1. D019 Fe3Ge (P63/mmc, #194): optPBE-vdW average DOS within approximately ±0.2 eV of the Fermi level 0.705 states/eV per atom, DOS spin polarization near EF -26.97 %, largest single-site spin moment (m_max) 2.081 Bohr magnetons [measured: ordered moment 2 μB (hexagonal kagome, Mn3Sn type, for Fe)]
2. SrAsH (P21/m, #11), (110) surface plane, slab thickness = 6.3 Å: HSE06 electron affinity 2.2 eV
3. SnZnRh4Sc2 (R-3m, #166), (10-10) surface plane, slab thickness = 6.4 Å: r²SCAN average DOS within approximately ±0.2 eV of the Fermi level 0.453 states/eV per atom
4. Ga3PtRu2 (P4/mmm, #123), (110) surface plane, slab thickness = 8.6 Å: HSE06 theoretical E_gap 0.0 eV